First-principles data

## full-Heusler Co2FeSn (110) surface, slab: large
r2SCAN results
meta-GGA (r2SCAN) adsorption energy for *H: -0.73 eV
meta-GGA (r2SCAN) adsorption energy for *S: -2.235 eV
E_ads(H) − E_ads(S) (r2SCAN): 1.50 eV

## orthorhombic LaFeO3
r2SCAN results
E_f: -2.8 eV atom⁻¹
experiment: formation enthalpy -1351 kJ/mol (compiled experimental thermochemistry)

## Ta9VO25 in I-4, tetragonal, Zr_Ta center
r²SCAN, against HSE06's band edges results
donor CTL below the CB minimum: 3.06 eV
trap depth of the deepest defect level, relative to the nearest band edge: 0.99 eV
defect acceptor level above the valence band edge: 0.99 eV

## La2Pt3CuSi4 in P-4m2, tetragonal
r2SCAN results
E_f: -1.1 eV atom⁻¹